rutile (TiO₂), +2% axial strain in the [001] direction by DFT (PBE) => strain energy 4.557 meV/atom, applied uniaxial stress (σ > 0 for tension) 6.893 GPa
KNbO₃ (space group P4mm, no. 99), (001) in-plane biaxial strain of +0.75% by HSE06@PBE => calculated Eg (direct) 4.200 eV
SnO₂ (space group C2/c, no. 15) by DFT (PBE) => average nearest-neighbor distance at the 4-coordinate Sn site 2.007 Å
ordered Mg₀.₅Zn₀.₅O (space group P4/mmm, no. 123), +1% axial strain in the [100] direction by DFT (PBE) => conduction-band effective mass 0.25 mₑ
SrMn₂BiO₆ (space group I4mm, no. 107), spin-paired calculation by DFT (r2SCAN) (remark: doubtful: it includes the strain energy of another functional's geometry) => total energy relative to the ferromagnetically initialized calculation 1990 meV per Mn atom
Al2NP (space group P3m1), at 10 GPa by DFT (PBE) => volume per atom 14.2 Å3/atom
ordered Sb₂S₁.₅Te₁.₅ (space group C2/m, no. 12), -1.2% axial strain in the [001] direction by PBE+D3(BJ) => volume per atom 28.1 Å3/atom
OsSe₂ (space group Pa-3, no. 205) by DFT (PBEsol) => volume per atom 17.5 Å3/atom; vs lab value: volume = 17.52 Å³/atom (diffraction)
ordered Cd₀.₅Zn₀.₅S (space group P-4m2, no. 115), +2% axial strain in the [110] direction by DFT (PBE) => hole effective mass (harmonic mean over directions) 0.323 mₑ, strain energy 1.075 meV/atom, applied uniaxial stress (σ > 0 for tension) 0.824 GPa
Be₃AlPBi₂ (space group P-6m2, no. 187) by DFT (PBE) => volume per atom 20.1 Å3/atom
HfSn₂O₆ (space group I4/mmm, no. 139) by MACE-MPA-0 (machine-learned potential) => formation enthalpy -2.27 eV per atom
Al₄HfZrC₅ (space group R3m, no. 160), (0001) in-plane biaxial strain of +2.4% by vdW-DF2 => calculated band gap 0.00 eV
ordered LiCd₀.₅Zn₀.₅P (space group R3m, no. 160), (0001) in-plane biaxial strain of -1% by DFT (PBEsol) => volume per atom 16.6 Å3/atom
RbLuPI (space group R3m, no. 160), 4 GPa by DFT (r2SCAN) => volume per atom 29.6 Å3/atom
cubic Rb₂SiF₆ (space group Fm-3m, no. 225) by DFT (r2SCAN) (remark: doubtful) => hole effective mass (harmonic mean over directions) 9.242 mₑ
W2MoN3 (space group P-6m2), -1% uniaxial strain along [1-100] by DFT (PBEsol) => volume per atom 10.0 Å3/atom
BaMg₂FeCu₈ (space group P6₃/mmc, no. 194) by DFT (PBE) => formation enthalpy 0.00 eV per atom
LiGaS₂ (space group P2₁, no. 4) by PET-OMAD-S (machine-learned potential) => volume per atom 19.9 Å3/atom; vs lab value: LiGaS2 (Pna21): volume = 20.01 Å³/atom (diffraction)
Hg₂ZnSe₃ (space group C2, no. 5) by PBE+D3(BJ) => a-axis lattice constant 6.887 Å, b-axis length 4.395 Å, unit-cell edge length c 9.653 Å, D_calc 8.012 g/cm3, average nearest-neighbor distance 2.510 Å, conventional unit cell angle β 93.51 deg
face-centered cubic Nb by DFT-LDA (remark: doubtful: the cell is unstable against strain in DFT) => C11 -31.23 GPa, C12 291.7 GPa, C44 -76.24 GPa
Sb₂SSeTe (space group R3m, no. 160) by MACE-MPA-0+D3(BJ) (machine-learned potential) (remark: without LO-TO splitting) => highest optical phonon frequency at Γ 236 cm^-1
SrAl₂NbO₆ (space group R32, no. 155) by DFT (PBE) => D_calc 5.223 g/cm3, average nearest-neighbor distance 1.969 Å, a-axis lattice constant 5.285 Å, unit-cell edge length c 13.03 Å, average nearest-neighbor distance at the 3-coordinate Nb site 2.024 Å
SrCo₆As₄ (space group P-6m2, no. 187) by DFT (PBE) => formation enthalpy -0.32 eV per atom
TaWCo₆ (space group P-6m2, no. 187) by optB88-vdW => mean density of states in a window of roughly ±0.2 eV centred on EF 1.020 states/eV per atom